Computed values

We ran GGA-PBEsol on the (11-20) surface of Al2PAs [R3m] (3.9 Å film) and found that its ionization energy is 5.84 eV.

When TaNbO5 [P2/m] is calculated with PET-OMAD-S (machine-learned potential), the volume is 17.5 Å³/atom.

When a sulfur atom occupying a carbon lattice site in Si4CGe3 [Amm2, #38] (1 in 4) is calculated with GGA-PBEsol, the density of states within about 0.4 eV of the Fermi level is 0.117 states/eV per atom.

When a (001) slab of TiSi2 (about 7 Å thick) is calculated with GGA-PBE, the lattice constant a is 3.547 Å, the lattice constant b is 13.56 Å, the mean distance to the nearest neighbour is 2.466 Å and the height between the outermost atoms is 5.576 Å.

In experiments on ScYO3 (phase not stated), the band gap is 5.8 eV (film, co-sputtered on Ge). When a neutral Sc-on-Y antisite in ScYO3 [R3c] (30-atom cell) is calculated with r²SCAN, the calculated widest gap near the Fermi level is 4.882 eV and the calculated gap between filled and empty levels is 4.882 eV.

We ran GGA-PBE on InGaPAs [P1, #1] and found that its calculated gap between filled and empty levels is 0.179 eV.

We ran r²SCAN on a (100)-oriented surface of Zn4Se2TeS [I-42m, #121] (8.5 Å film) and found that its ionization energy is 4.69 eV.

We ran r²SCAN on B20 NiSi [P213] and found that its lattice constant a is 4.466 Å.

We ran EAM (force field) on FePtNi [P3m1] and found that its shear modulus (Hill average) is 47.57 GPa, its Young's modulus (Hill average) is 130.5 GPa, its elastic constant C11 is 272.1 GPa, its elastic constant C12 is 146.9 GPa, its elastic constant C13 is 108.9 GPa and its elastic constant C33 is 260.8 GPa.

When ordered Sc0.75Al0.25N [R-3m, #166] is calculated with GGA-PBEsol, the calculated gap between filled and empty levels is 0.147 eV.

When a neutral vacancy on the copper sublattice (site 1 of 2) in Cu2InAlO4 [P2/m, #10] (32-atom cell) is calculated with GGA-PBEsol, the mean outward shift of the defect site's first shell of neighbours is 0.016 Å and the largest shift of a host atom is 0.236 Å.

When SnSSe (alloy, P-3m1) is measured, the band gap is 1.59 eV (nanostructure, diffuse reflectance). We ran GGA-PBEsol on P substituting for Se in Janus SnSSe [P3m1] (under +0.75% of biaxial strain in the (0001) plane, 16.7% P) and found that its calculated widest gap near the Fermi level is 0.248 eV and its calculated gap between filled and empty levels is 0.000 eV.

When a (010)-oriented surface of Nb2CN [Pmmn, #59] (8.8 Å film) is calculated with r2SCAN+rVV10 (remark: doubtful), the density of states within about 0.2 eV of the Fermi level is 0.357 states/eV per atom.

We ran vdW-DF-cx on a (11-20)-oriented surface of ordered TiSe0.5S0.5 [P-6m2, #187] (8.2 Å film) and found that its density of states within about 0.2 eV of the Fermi level is 0.845 states/eV per atom.

When a 2D sheet of Sb4SSe2Te3 [Cm, #8] (1 layer) is calculated with HSEsol (remark: doubtful), the ionization energy is 5.18 eV.

Experiment gives Mn2Mo3O8 (P63mc) an ordered moment of 4.2 μB (for Mn, 2 K, neutron powder diffraction). We ran GGA-PBEsol on Mn2Mo3O8 [P63mc] (remark: not the ground state; doubtful: this method may have relaxed the cell to another structure than the given one) and found that its density of states within about 0.4 eV of the Fermi level is 0.239 states/eV per atom, its spin polarisation near the Fermi level is 30.62 % and its largest spin moment on one atom is 4.328 μB.

We ran GGA-PBE on a lead atom occupying a scandium lattice site in a sheet of GeSc2Te4 (1 in 8) (remark: doubtful: it includes the strain energy of another functional's geometry) and found that its substitution energy is 2.70 eV.

When Nb2CAs MAX phase is calculated with vdW-DF-C09, the density of states within about 0.4 eV of the Fermi level is 0.357 states/eV per atom.

We ran GGA-PBE on HfTi3Si2Ge2 [Fmmm, #69] and found that its volume is 16.3 Å³/atom.

We ran GGA-PBEsol on a 2D sheet of LuTlPI [R3m, #160] (2 layers) (remark: doubtful) and found that its ionization energy is 5.31 eV.

When a (0001)-oriented surface of ordered W0.25Mo0.75 [R-3m, #166] (4.6 Å film) is calculated with GGA-PBEsol, the density of states within about 0.2 eV of the Fermi level is 0.704 states/eV per atom.

We ran r2SCAN+SOC on a neutral tantalum-on-tungsten antisite defect in TaWN2 [Pmm2, #25] (32-atom cell, from the pure elements) (remark: doubtful: it includes the strain energy of another functional's geometry) and found that its formation energy is -2.39 eV.

We ran DFT-LDA on a neutral Hf vacancy in ScHfSi [P63/mmc] (36-atom cell, from the pure elements) (remark: doubtful: it includes the strain energy of another functional's geometry) and found that its formation energy is 0.34 eV.

When MgCdZn4S4Se2 [C222] is calculated with GGA-PBE, the density is 4.171 g/cm³, the mean distance to the nearest neighbour is 2.419 Å, the lattice constant a is 5.652 Å, the lattice constant b is 17.07 Å, the lattice constant c is 5.648 Å and the mean distance from Mg to its 4 nearest neighbours is 2.459 Å.

We ran RPBE on the (010) surface of Sc2TiSiO7 [Cm] (13.2 Å film) and found that its electron affinity is 2.26 eV.

When a (10-11)-oriented surface of Fe2Ni [P-3m1, #164] (7.9 Å film) is calculated with GGA-PBEsol, the work function is 4.97 eV.

When a (101)-oriented surface of SrFe2As2 [I4/mmm, #139] (11.3 Å film) is calculated with GGA-PBE (remark: doubtful), the mean distance to the nearest neighbour is 2.485 Å, the distance between the film's outermost nuclei is 10.26 Å and the shortest distance between two atoms is 2.262 Å.

When a (10-10)-oriented surface of NaLi2H3 [P-3m1, #164] (7.9 Å film) is calculated with HSE06@PBE, the electron affinity is 1.23 eV.

We ran RPBE on an aluminum atom occupying a silicon lattice site in ordered Sn0.5Si0.5O2 [Pc, #7] (1 in 4) and found that its calculated widest gap near the Fermi level is 1.449 eV and its calculated gap between filled and empty levels is 1.126 eV.

When TaVSn2S6TeSe [P3m1, #156] is calculated with PET-OMat-S (machine-learned potential) (remark: doubtful: it includes the strain energy of another functional's geometry), the energy of mixing from Ta2Sn2S6TeSe and V2Sn2S6TeSe in the P3m1 structure is -16.50 meV/atom.

When Te substituting for Sb (site 1 of 5) in In4GaSb5 [R3m] (20% Te) is calculated with GGA-PBE, the lattice constant a is 4.712 Å, the lattice constant c is 57.12 Å, the mean distance from the doped site to its 4 nearest neighbours is 2.975 Å and the change in volume per atom is 3.920 %.

We ran GGA-PBE on a (11-20)-oriented surface of Si2CGe [R3m, #160] (3.6 Å film) and found that its surface energy is 0.77 J/m2.